Simulation summary

crystal, space group, theory, SCPH volume V at T = 300 K with an interatomic potential corrected to the r2SCAN level [Å³/atom], anharmonicity measure σ at 300 K from SCPH with an r2SCAN-corrected potential, experiment
Ca3GeO, No. 62, "self-consistent phonons (a learned potential corrected by r2SCAN, on DFT's structure as the potential relaxed it when warm)", 21.16, 0.22, volume 21.12 Å³/atom (diffraction)